Simulation summary

| formula | symmetry | case | functional | remark | result | measured |
|---|---|---|---|---|---|---|
| MoSeTe | P-3m1 | +1% biaxial strain in the (0001) plane | PBE+D3(BJ) | - | unit-cell edge length a 3.420 Å; unit-cell parameter c 13.17 Å; ρ 7.532 g cm⁻³; average distance from each atom to its closest neighbor 2.603 Å; shortest Te nearest-neighbour distance 2.713 Å; longest Te–neighbour distance in the first coordination sphere 2.713 Å | - |
| Cs2Te | Pnma | - | DFT-PBEsol | - | unit-cell edge length a 9.277 Å; cell parameter along the b axis 5.723 Å; unit-cell parameter c 11.40 Å; ρ 4.318 g cm⁻³; average distance from each atom to its closest neighbor 3.740 Å | a = 9.512, b = 5.838, c = 11.748 Å (on the paper's own axes), density 4.3 g/cm³ (pycnometric) |
| Cu2SrO2 | I41/amd | - | DFT-PBE | - | unit-cell edge length a 5.544 Å; unit-cell parameter c 9.887 Å; ρ 5.392 g cm⁻³; average distance from each atom to its closest neighbor 1.985 Å; shortest Cu nearest-neighbour distance 1.867 Å; longest Cu–neighbour distance in the first coordination sphere 1.867 Å | a = 5.469, c = 9.826 Å (powder), density 5.51 g/cm³ (single crystal, direct density measurement) |
| Al2ZnCGe | P3m1 | - | DFT-PBE | doubtful | unit-cell edge length a 3.302 Å; unit-cell parameter c 9.135 Å; average distance from each atom to its closest neighbor 2.307 Å; longest Ge–neighbour distance in the first coordination sphere 2.985 Å | - |
| CrFeO4 | - | free-standing 2D crystal | DFT-PBEsol | - | unit-cell edge length a 2.818 Å; cell parameter along the b axis 4.925 Å; average distance from each atom to its closest neighbor 1.881 Å; distance between the outermost atomic planes 1.899 Å; shortest Fe nearest-neighbour distance 1.875 Å; longest Fe–neighbour distance in the first coordination sphere 1.895 Å | - |
| Mn3Ge | P63/mmc | - | DFT-PBEsol | - | unit-cell edge length a 5.086 Å; unit-cell parameter c 4.106 Å; ρ 8.572 g cm⁻³; average distance from each atom to its closest neighbor 2.478 Å; minimum distance from Mn to any other atom 2.456 Å | a = 5.36, c = 4.32 Å (hexagonal DO19) |
| HgCdTe2 | P4/mmm | +1.5% uniaxial strain along [001] | DFT (LDA) | - | unit-cell edge length a 4.196 Å; unit-cell parameter c 6.040 Å; ρ 8.873 g cm⁻³; average distance from each atom to its closest neighbor 2.967 Å; shortest Cd nearest-neighbour distance 2.967 Å; longest Cd–neighbour distance in the first coordination sphere 3.020 Å | - |
| SnVAs2Cl2 | P2/m | at 0.5 GPa | rVV10 | - | unit-cell edge length a 5.596 Å; cell parameter along the b axis 3.292 Å; unit-cell parameter c 7.792 Å; ρ 4.791 g cm⁻³; average distance from each atom to its closest neighbor 2.478 Å | - |
| AuBiNAs | R3m | at 3 GPa | DFT-PBEsol | - | unit-cell edge length a 3.808 Å; unit-cell parameter c 19.73 Å; ρ 9.951 g cm⁻³; average distance from each atom to its closest neighbor 2.296 Å; mean first-shell distance at the Bi site 2.262 Å | - |
| Mo2W | Fmmm | - | DFT-PBEsol | - | unit-cell edge length a 3.141 Å; cell parameter along the b axis 4.444 Å; unit-cell parameter c 13.31 Å; ρ 13.43 g cm⁻³; average distance from each atom to its closest neighbor 2.715 Å | - |
| W2Se3Te | - | free-standing 2D crystal, +3% uniaxial strain in its plane, at right angles to a shortest lattice vector | DFT-PBEsol | - | unit-cell edge length a 3.309 Å; cell parameter along the b axis 5.918 Å; average distance from each atom to its closest neighbor 2.557 Å; distance between the outermost atomic planes 3.520 Å; shortest W nearest-neighbour distance 2.526 Å; longest W–neighbour distance in the first coordination sphere 2.721 Å | - |
| MoZrS5 | Pm | at 2 GPa | DFT-PBE | doubtful: the cell's symmetry or starting geometry may have kept it from a lower structure | unit-cell edge length a 4.738 Å; cell parameter along the b axis 4.511 Å; unit-cell parameter c 7.568 Å; ρ 3.568 g cm⁻³; average distance from each atom to its closest neighbor 2.367 Å; shortest Mo nearest-neighbour distance 2.190 Å | - |